With r2SCAN+rVV10, we obtain for MgRhBi in Ima2, no. 46 an average volume per atom of 20.0 Å3/atom.
With r2SCAN with independent particles and HSE06's gap, we obtain for tetragonal K₂US₄ in I4/mmm a variation of the optical absorption onset with polarisation of 0.29 eV, an ion-clamped dielectric constant within the independent-particle approximation (IPA) of 6.62, a theoretical maximum solar cell efficiency for a film 30 nm thick of 18.0 % and an α at λ = 589 nm of 18.75 per μm.
With r2SCAN, we obtain for Sc4Ru3In in P4/mmm an average volume per atom of 17.8 Å3/atom.
With r2SCAN+rVV10, we obtain for ZnBeSe2 in I-42d (temperature: 300) a highest principal lattice thermal conductivity (LTC) at 300 K from an r2SCAN phonon BTE calculation of 18.77 W/(m K), a direction-averaged phonon thermal conductivity of the isotopically pure crystal at 300 K from the Boltzmann transport equation with r2SCAN of 20.00 W/(m K), a four-phonon scattering fraction for heat-carrying modes at 300 K from the Boltzmann transport equation with r2SCAN of 8.3 %, a r2SCAN BTE mean free path Λ<sub>50</sub> at 50% thermal conductivity accumulation at 300 K of 175.6 nm, an a-axis lattice thermal conductivity at 300 K (r2SCAN, phonon BTE) of 18.77 W/(m K) and a BTE-calculated b-direction phonon thermal conductivity κ<sub>ph</sub> at 300 K in r2SCAN of 18.77 W/(m K).
With derived from Berry phases under strain for piezoelectricity (r2SCAN+U, with HSE06's ε∞), we obtain for Ca<sub>4</sub>Al<sub>3</sub>CrSiBO<sub>14</sub> in P1, no. 1 a clamped-film sensing figure of merit of 7.5 GV/m.
With r2SCAN, we obtain for CaLa(O2)2F in P1 a calculated VBM–CBM gap of 3.86 eV.
Calculations on Ge2SeS in Pmc21 (temperature: 600, bands: hse06, carriers: holes, doping: 19) with phonons at Γ and the response to a field (r2SCAN+rVV10) yield a total (electronic + ionic) dielectric constant passed to AMSET of 19.4 and an effective polar optical phonon energy of 28 meV.
With optB86b-vdW, we obtain for joséite-B (Bi<sub>4</sub>Te<sub>2</sub>S) a formation energy from the elements of -0.21 eV per atom.
With PBEsol, we obtain for ZnGa<sub>2</sub>Al<sub>3</sub> in P-3m1, no. 164 a calculated VBM–CBM gap of 0.00 eV.
With anisotropic Eliashberg theory in r2SCAN, we obtain for Pd6PH3 in P4mm (spin-orbit: if heavy) an anisotropic Eliashberg T<sub>c</sub> (r2SCAN, with any spin-orbit correction) of 7.3 K.
With PET-MAD scaled to r2SCAN, in a cluster expansion on structures that the potential relaxed and DFT didn't, we obtain for CaMg<sub>4</sub>SnBi<sub>2</sub> in R-3m, no. 166 (pair: Bi Sn) (remark: or higher) a T for full site disorder (MLIP-based CE, DFT-scaled) of 4000 K and an antisite concentration at 1000 K from a DFT-scaled cluster expansion of a machine-learned potential of 3.0 %.
With the Wannier-Mott model (on r2SCAN's masses and permittivity), we obtain for Ga<sub>2</sub>AlP<sub>3</sub> in I-4m2, no. 119 (remark: by the Wannier-Mott model) a calculated excitonic binding energy entering the optical bandgap of 0.03 eV.
Calculations on Mn<sub>3</sub>Co in Immm, no. 71 with r2SCAN yield a formation energy from the elements of -0.12 eV per atom.
With r2SCAN, we obtain for CsWReSiN<sub>6</sub> (112) in I4<sub>1</sub>/a, no. 88 (remark: may be polar) a γ<sub>surf</sub> of 1.21 J m⁻².
Calculations on CaAs<sub>2</sub>O<sub>6</sub> in P6<sub>3</sub>/mcm, no. 193 with r2SCAN yield a fixed-lattice temperature coefficient of the bandgap dE_g/dT around 300 K using r2SCAN phonons of -0.769 meV/K.
Calculations on CdBe<sub>2</sub>Te<sub>3</sub> in Cmc2<sub>1</sub>, no. 36 with HSE06 yield a calculated minimum direct energy gap of 2.84 eV.
With r2SCAN with the gap of HSE06, with independent particles, we obtain for Hf<sub>2</sub>FeNiAs<sub>2</sub> in I-42d, no. 122 a thin-film extinction coefficient (k) at λ = 365 nm of 2.48 and an index of refraction of the film at 365 nm of 4.05.
Calculations on NaTiOF<sub>3</sub> in Ama2, no. 40 with r2SCANh yield a calculated VBM–CBM gap of 4.96 eV.
Calculations on CoHf<sub>2</sub>NbS<sub>6</sub> in R-3, no. 148 (wavelength: 633, thickness: 10) with r2SCAN yield a planar-surface α<sub>s</sub> of 65 %, a daylight transmittance at a film thickness of 10 nm of 47 %, a volume-normalized absorption cross-section of a small spherical particle in water, averaged over λ = 400–700 nm of 13.0 μm² per μm³, a volume-normalized absorption cross-section of a small spherical particle in water, averaged over λ = 700–1350 nm of 5.9 μm² per μm³ and a mean interband contribution to Im ε between 800 and 2500 nm of 11.2.
Calculations on zinc-blende aluminium antimonide with MPB, on r2SCAN with the gap of HSE06 yield a minimum pitch between two waveguides at 1550 nm of 1127 nm.
With r2SCAN+rVV10, we obtain for TiNb<sub>5</sub>SnTe in Fmmm, no. 69 a formation energy from the elements of -0.31 eV per atom.
With HSE06, we obtain for Au<sub>2</sub>In<sub>2</sub>Mo<sub>9</sub>Se<sub>11</sub> in C2/c, no. 15 a calculated VBM–CBM gap of 1.34 eV.
With r2SCAN, we obtain for Ba<sub>2</sub>CeO<sub>4</sub> in P-62m, no. 189 an average volume per atom of 17.9 Å3/atom.
Calculations on Ni<sub>2</sub>TiO<sub>4</sub> (nickel orthotitanate) in Fd-3m, no. 227 with r2SCAN+U yield a B<sub>0</sub> of 196 GPa.
Calculations on Ag<sub>2</sub>IBr in I-42d, no. 122 with r2SCAN+rVV10 yield an average volume per atom of 32.0 Å3/atom.
With r2SCAN, we obtain for AlTaO4 in Pbcn an orientationally averaged coefficient of linear thermal expansion α<sub>L</sub> at 300 K from fully quasiharmonic r²SCAN calculations of 4.4 ppm/°C, a fraction of the positive contribution to thermal expansion canceled by modes with negative Grüneisen parameters at 300 K (r2SCAN) of 3 % and a ratio of lattice thermal conductivity to coefficient of linear thermal expansion at 300 K (r2SCAN) of 2.57 MW/m.
With r2SCAN, we obtain for the (3-1-21) surface of BaSr3In6Ga2Ge15 in R3 (remark: may be polar) a γ<sub>surf</sub> of 0.73 J m⁻².
With r2SCAN, we obtain for Fe<sub>3</sub>Rh<sub>2</sub>Ir<sub>3</sub> (104) in P4/mmm, no. 123 a γ<sub>surf</sub> of 2.29 J m⁻².
With r2SCAN, we obtain for Y6Ga2O in P21/c a mass density of 5.10 g/cm^3, a formation energy ΔE<sub>cp</sub> relative to the most competing phases of 50 meV atom⁻¹, an atomization energy per atom of 4.72 eV per atom and a D(E<sub>F</sub>) of 0.41 per eV per atom.
With r2SCAN, we obtain for CuVF<sub>6</sub> in P-1, no. 2 a shear modulus of 27 GPa and a Young's modulus E of 62 GPa.
With r2SCAN+rVV10, we obtain for Ag<sub>2</sub>Te<sub>17</sub> in C2, no. 5 an average volume per atom of 32.8 Å3/atom.
Calculations on beta-gallium monotelluride with HSE06+D3 yield a calculated minimum direct energy gap of 1.46 eV, a mass density of 5.69 g/cm^3 and a formation energy ΔE<sub>cp</sub> relative to the most competing phases of 7 meV atom⁻¹. Measurements on GaTe (P63/mmc) find a smallest direct gap of 1.45 eV (film, optical transmission). Measurements on GaTe (monoclinic, C2/m) find a density of 5.44 g/cm³.